Computed values

Formula; Symmetry; Case; Functional; Remark; Result; measured
Pb1 Se1; -; two-dimensional crystal; DFT (PBE); -; electron affinity (EA) 3.13 eV; -
orthorhombic Al1 B2 N3; Fmm2, no. 42; under 2 GPa; r2SCAN+rVV10; -; V/N 9.6 A^3/atom; -
orthorhombic S5 Sb1 Ta1; Amm2, no. 38; -; SevenNet-0 (machine-learned potential); doubtful: it relaxed to a cell whose proportions differ from the given one's by over 8%; V/N 26.2 A^3/atom; -
monoclinic Pb6 S1 Se5; P2/m, no. 10; -; SevenNet-l3i5 (machine-learned potential); -; enthalpy of formation -0.56 eV/atom; -
monoclinic In3 O6 Sc1; Cm, no. 8; at the lattice parameters of ScGa3O6; TPSS; -; theoretical energy band gap 1.10 eV; -
tetragonal Ag1 Bi1 Fe2 O4; P4/nmm, no. 129; -; PBE+U; -; "a-axis length 7.398 angstrom; unit cell dimension c 4.780 angstrom"; -
orthorhombic Ir1 Mo1 Pt1 W1; Pmm2, no. 25; uniaxially strained by +2% along [001]; SCAN; -; V/N 14.7 A^3/atom; -
hexagonal S3 W1; P6/mmm, no. 191; -; DFT (PBE); -; "a-axis length 9.109 angstrom; unit cell dimension c 4.681 angstrom; mass per unit volume 4.148 g/cm³; mean nearest-neighbor separation 2.346 angstrom; min. NN distance for W 2.340 angstrom"; -
CsCl-type MnHg; Pm-3m, no. 221; (111) biaxial strain, ε = +3%; DFT (PBE); -; "a-axis length 3.361 angstrom; mass per unit volume 11.19 g/cm³; mean nearest-neighbor separation 2.827 angstrom; minimum first-shell distance around Mn 2.827 angstrom; first-shell Mn bond distance (max.) 2.938 angstrom; strain component in the direction normal to (111) -1.341 %"; unstrained MnHg (CsCl type, Pm-3m): a = 3.314 Å (powder, 291 K, X-ray diffraction)
monoclinic Al1 Ga2 O6 Sc1; Cm, no. 8; (001) biaxial strain, ε = +3%; DFT-LDA; doubtful; "hole effective mass (harmonic mean over directions) 1.135 m0; strain-induced change in total energy 19.20 meV/atom"; -
2H-WTe2; -; (0001) biaxial strain, ε = +1.5%; rev-vdW-DF2; -; "a-axis length 3.588 angstrom; unit cell dimension c 14.01 angstrom; mass per unit volume 9.334 g/cm³; mean nearest-neighbor separation 2.746 angstrom; minimum first-shell distance around Te 2.746 angstrom; first-shell Te bond distance (max.) 2.746 angstrom"; unstrained WTe2 (Pmn21): density = 9.43 g/cm³
orthorhombic C4 Ge1 Sn1 V4; Imm2, no. 44; -; MACE-MPA-0 (machine-learned potential); -; "G_VRH 20.59 GPa; E_Hill 58.60 GPa"; -
In2Al2P3Sb; Amm2; on the lattice of In2Ga2P3Sb; DFT (PBEsol); -; "mean nearest-neighbor separation 2.464 angstrom; mean bond length between the Al site and its 4 nearest neighbours 2.456 angstrom"; -
trigonal Cd1 O4 Zn3; P3m1, no. 156; -; GW (G0W0@PBEsol); -; theoretical energy band gap 0.95 eV; Cd1 O4 Zn3 (alloy, P63mc): band gap = 2.46 eV (film, near-band-edge luminescence)
rhombohedral Al1 Ga1 O3; R32, no. 155; -; PBE+SOC; -; V/N 9.4 A^3/atom; -
monoclinic Al3 Fe2 Ga3; P2/m, no. 10; (001) biaxial strain, ε = +1.5%; DFT-LDA; doubtful; effective mass of electrons 1.01 m0; -
tetragonal Al3 Ta1 Ti2; P4/mmm, no. 123; -; SevenNet-l3i5 (machine-learned potential); -; V/N 16.5 A^3/atom; -
Ga2AsSb; R3m; on the lattice of Ga2PSb; DFT (PBE); -; N(E) within ~0.2 eV of E_F 0.020 states/eV per atom; -
trigonal C4 Nb3 Ti3; P3m1, no. 156; -; DFT (PBE); doubtful: it includes the strain energy of another functional's geometry; enthalpy of formation -0.57 eV/atom; -
orthorhombic Cu3 Ni1; Cmmm, no. 65; (100) biaxial strain, ε = -2.4%; EAM (force field); -; "strain-induced change in total energy 11.83 meV/atom; average of the two in-plane principal stresses (tension taken as positive) -6.896 GPa"; -
orthorhombic perovskite CdSnO3; -; -; PBE0; -; theoretical energy band gap 3.29 eV; band gap = 3.0 eV (powder)
tetragonal La2 O10 Ti3 Zn1; I-4m2, no. 119; under 4 GPa; r2SCAN+rVV10; -; theoretical min. direct gap 2.662 eV; -
Mg3Cd2O5; R-3m; on the lattice of Mg3Zn2O5; DFT (PBEsol); -; "mean nearest-neighbor separation 2.076 angstrom; mean bond length between the Cd site and its 6 nearest neighbours 2.246 angstrom"; -
rhombohedral Al2 Se1 Te1; R3m, no. 160; at the lattice parameters of Ga2TeSe; PBE+D3(BJ); -; "mean nearest-neighbor separation 2.552 angstrom; mean bond length between the Al site and its 4 nearest neighbours 2.568 angstrom"; -
TiMoHf2; Fm-3m; -; PET-OMat-S (machine-learned potential); -; enthalpy of formation 0.05 eV/atom; -
cubic Mg1 O1; Fm-3m, no. 225; (001) biaxial strain, ε = -0.8%; HSE06@PBE; -; theoretical energy band gap 6.33 eV; unstrained Mg1 O1 (Fm-3m): band gap = 7.77 eV (reflectance)
trigonal Mo3 Ni1 Ti2; P3m1, no. 156; under 10 GPa; LAK; -; N(E) within ~0.2 eV of E_F 1.083 states/eV per atom; -
orthorhombic Hf1 O8 Sn3; Pmm2, no. 25; at the lattice parameters of HfZr3O8; DFT (PBE); -; hole effective mass (harmonic mean over directions) 1.880 m0; -
orthorhombic Ta1 W1; Cmmm, no. 65; -; DFT-LDA; -; "N(E) within ~0.2 eV of E_F 0.735 states/eV per atom; mean Fermi velocity ⟨v_F⟩ 6.525 10⁵ m/s"; -
F1 Rb1; -; two-dimensional crystal; DFT (PBEsol); -; "mean nearest-neighbor separation 2.746 angstrom; thickness d from the bottommost to the topmost atom 2.844 angstrom; a-axis length 3.886 angstrom; mean bond length between the Rb site and its 5 nearest neighbours 2.749 angstrom"; -
trigonal Ga2 Se3 Te1 Tl2; P3m1, no. 156; -; DFT-LDA; doubtful: it includes the strain energy of another functional's geometry; enthalpy of formation -0.26 eV/atom; -
trigonal Mo1 S1 Se3 W1; P3m1, no. 156; -; MACE-MPA-0+D3(BJ) (machine-learned potential); -; V/N 19.7 A^3/atom; -